formula; space group; functional; atomic volume [Å³/atom]; expt.
La2Co3Ge; R-3m; r²SCAN; 18.5; -
ThCr2Si2-type Co2TlSe2; -; r²SCAN; 21.0; volume = 19.73 Å³/atom (diffraction)
CaIn4Ga2; Cmmm; r²SCAN; 24.7; -
K3Dy2TmSe6; C2/m; r2SCAN+rVV10; 28.1; -
rhombohedral CdHg3Cs2F12; R-3m, No. 166; r²SCAN; 20.8; -
monoclinic Fe2CuLi3O6; C2/m, No. 12; r2SCAN+U; 9.0; -
monoclinic Bi4SnIn3; C2/m, No. 12; r2SCAN+rVV10; 30.1; -
triclinic N2AsF5; P1, No. 1; r2SCAN+rVV10; 16.3; -
rhombohedral IrNi3Mg2; R-3m, No. 166; r²SCAN; 13.6; -
orthorhombic PdBa2As3; Fmmm, No. 69; r2SCAN+rVV10; 26.9; -
orthorhombic Pt3Pd3Fe2; Pmmm, No. 47; r²SCAN; 14.5; -
hexagonal Sn3Y10As3; P-62m, No. 189; r²SCAN; 26.4; -